Formula; Symmetry; System; lab value; Method; Computed smallest direct gap [eV]
Ge₃Si₃N₈; #5; uniaxial [001] strain of -1.5%; -; DFT (PBEsol); 2.919
lanthanum scandium aluminum oxide (LaScAl₂O₆); #164; +1% (10-10) biaxial strain; -; PBE0; 5.976
cadmium zinc selenide (CdZnSe₂); #156; under 2 GPa; CdZnSe2 (alloy, F-43m) at ambient pressure: band gap = 2.1 eV (experimental value quoted from Adachi's 2009 compilation); PBE0@PBE; 2.436
sodium lithium chloride (Na₃LiCl₄); #215; -; -; PBE0@PBE; 7.029
dibismuth tritelluride (Bi₂Te₃); #166; +2% biaxial strain in (0001), no Poisson relaxation; unstrained Bi2Te3 (R-3m): smallest direct gap = 0.18 eV; PBE+D3(BJ); 0.207
gallium aluminum oxide (Ga₃AlO₆); #8; -0.8% (001) biaxial strain; Al0.5Ga1.5O3 (alloy, monoclinic beta, C2/m): band gap = 5.15 eV (film, XPS energy loss onset); HSE06@PBE; 4.777
magnesium metastannate (MgSnO₃); #161; uniaxial [0001] strain of -1%; -; PBE0@PBE; 4.876
Si2GeN4; P21/m; -1% uniaxial strain along [010]; -; GFN1-xTB (tight binding); 3.863